compound & space group & case & theory & remark & result & observed \\
\hline
tetragonal Nb5Pt4Cu & P4/mmm & (110) facet, 5.9 Å film & r²SCAN & doubtful & density of states within about 0.2 eV of the Fermi level 0.868 states/eV per atom & - \\
monoclinic Sc2Zr2Fe2Si3Ge & Cm & - & HSE12s & - & calculated band gap 0.00 eV & - \\
orthorhombic Co6Mg3Al2Si & Immm & - & r²SCAN & - & bulk modulus 162 GPa & - \\
tetragonal MgNiSi & P4/nmm & (100) facet, 3.8 Å film & r²SCAN & - & mean distance to the nearest neighbour 2.323 Å; distance between the film's outermost nuclei 2.226 Å; shortest distance between two atoms 2.231 Å & - \\
orthorhombic TiSi & Cmcm & (010) facet, 4.7 Å film & GGA-PBEsol & - & work function 3.72 eV & - \\
monoclinic Zr2NiCu & P21/m & (001) facet, 11.9 Å film & r²SCAN & - & work function 2.99 eV & - \\
WNiSi & - & (001) film, about 10 Å thick (on the ordered crystal's own axes), with Mo for the outermost W & DFT-LDA & - & work function 4.43 eV & - \\
monoclinic Pb4SnSe5 & C2/m & - & GGA-PBEsol & without LO-TO splitting & highest zone-center phonon 137 cm⁻¹ & Pb0.8Sn0.2Se (alloy, Fm-3m): highest zone-centre phonon = 49 cm⁻¹ (film, 300 K, infrared reflectance) \\